When the monoclinic W3GeSi5(001) surface (C2) (19.9 Å thick film) is calculated with DFT (PBE), the calculated band gap Eg is 0.00 eV.
When orthorhombic Cs2Pb2Cl3IBr2 (Pmm2) is calculated with PBE0, the calculated band gap Eg is 3.05 eV.
When the (001) surface of TlI (Fm-3m) (3.6 Å film) is calculated with revPBE, the calculated band gap Eg is 2.84 eV. As measured, bulk TlI (Cmcm) has a band gap of 2.8 eV.
We ran DFT (PBE) on the (100) surface plane of orthorhombic Rb2S3 (dirubidium trisulfide) (Cmc21) (15.1 Å thick film) and found that its calculated band gap Eg is 1.33 eV.
We ran DFT (PBE) on the orthorhombic HfSnS4(110) surface (Imma) (7.7 Å thick film) and found that its calculated band gap Eg is 0.91 eV.
We ran LDA (VWN) on orthorhombic FeB (iron monoboride) (Pnma) and found that its calculated band gap Eg is 0.00 eV. As measured, it has a band gap of 0 eV (a metal, no gap).
We ran optB88-vdW on the AlB2-type yttrium diboride(11-20) surface (P6/mmm) (8.2 Å thick film) and found that its calculated band gap Eg is 0.00 eV. In the lab, bulk YB2 (P6/mmm) shows a band gap of 0 eV (metallic, no gap).
When GeSiO4 (C2221) is calculated with DFT (r2SCAN), the calculated band gap Eg is 5.20 eV.
When the trigonal ordered Ga0.5Al0.5N(11-20) surface (P3m1) (6.3 Å thick film) is calculated with HSE06@PBE, the calculated band gap Eg is 3.40 eV.
We ran DFT (PBEsol) on the zinc-blende Si0.5Ge0.5(110) surface (F-43m) (9.8 Å layer with hydrogen surface passivation) and found that its calculated band gap Eg is 0.98 eV. When Si0.5Ge0.5 (alloy, amorphous) is measured, the optical gap is 1.45 eV (film, hydrogenated a-Si,Ge:H, about 50 at.% Ge, glow discharge, Tauc plot).
When monoclinic Hf2ZrS2Se4 (Cm) is calculated with PBE+D3(BJ), the calculated band gap Eg is 0.34 eV.
When a two-dimensional structure of gamma-indium(II) selenide (R3m) (layer count 3) is calculated with PBE+D3(BJ), the calculated band gap Eg is 0.77 eV. Experiment gives InSe (R3m) a band gap of 1.62 eV (nanostructure, 4 layers, 300 K, Photoluminescence).
When trigonal MnFeCo (P3m1) is calculated with DFT (LDA), the calculated band gap Eg is 0.00 eV.
We ran hybrid DFT (HSE06) on the tetragonal ordered In0.5Al0.5N(110) surface (I-42d) (4.9 Å thick film) and found that its calculated band gap Eg is 1.87 eV. Measurements on In0.5Al0.5N (alloy, wurtzite, P63mc) find an optical gap of 2.56 eV (film, sputtered on sapphire, degenerate n-type 10^20-10^21 cm-3, Burstein-Moss shifted).
We ran DFT (r2SCAN) on the 211 MAX phase vanadium aluminium carbide(11-20) surface (5.8 Å thick film) and found that its calculated band gap Eg is 0.00 eV. In experiments on bulk V2AlC (MAX phase, P63/mmc), the band gap is 0 eV (a metal, no gap).
When the rhombohedral ordered Cs0.5Na0.5Cl(11-20) surface (R-3m) (4.4 Å thick film) is calculated with HSE06@PBE, the calculated band gap Eg is 5.74 eV.
We ran DFT (r2SCAN) on Cs3BiAs2F18 (P-3) and found that its calculated band gap Eg is 3.83 eV.
When monoclinic TiMoS4 (Cm) is calculated with rev-vdW-DF2, the calculated band gap Eg is 0.00 eV.
We ran HSE06@PBE on 3C-SiC (F-43m) and found that its calculated band gap Eg is 2.28 eV. Experiment gives it a band gap of 2.2 eV (3C, 298 K).
When the (0001) surface of α-Ga2O3 (R-3c) (13.4 Å film) is calculated with PBE+D4, the calculated band gap Eg is 2.83 eV. As measured, bulk Ga2O3 (α, corundum, R-3c) has a band gap of 5.1 eV.
When orthorhombic Al4BSb5 (Imm2) is calculated with HSE06@PBE, the calculated band gap Eg is 1.05 eV.
We ran SCAN on trigonal TaNb2Cr3N6 (P31m) and found that its calculated band gap Eg is 0.00 eV.
When the rhombohedral ordered Cd0.5Zn0.5O(11-20) surface (R3m) (6.9 Å thick film) is calculated with hybrid DFT (HSE06), the calculated band gap Eg is 2.20 eV.
We ran DFT (PBE) on La3ScO6 (R3) and found that its calculated band gap Eg is 4.04 eV.
We ran DFT (PBEsol) on the rhombohedral Au4Cu(10-11) surface (R-3m) (5.0 Å thick film) and found that its calculated band gap Eg is 0.00 eV.
We ran hybrid DFT (HSE06) on tetragonal Ba2SrCaTi4O12 (I4/mmm) and found that its calculated band gap Eg is 3.20 eV.
We ran DFT (PBEsol) on the rhombohedral AlVC2(11-20) surface (R3m) (9.8 Å thick film) and found that its calculated band gap Eg is 0.76 eV.
When a two-dimensional structure of monoclinic VNbSe4 (P2/m) (layer count 2) is calculated with PBE+D3(BJ), the calculated band gap Eg is 0.00 eV.
When GaAl3O6 (R3) is calculated with GW (G₀W₀@PBE), the calculated band gap Eg is 7.33 eV. In the lab, GaAl3O6 (alloy, R-3c) shows a band gap of 7.88 eV (film, XPS energy-loss onset).
When cubic TiPtSi (F-43m) is calculated with DFT (PBE), the calculated band gap Eg is 0.87 eV.
When a sheet of GeAsSe (Pnna) (3 layers) is calculated with HSE06@PBE, the calculated band gap Eg is 2.49 eV.
When rhombohedral GaAlPSb (R3m) is calculated with HSE06@PBE, the calculated band gap Eg is 0.97 eV.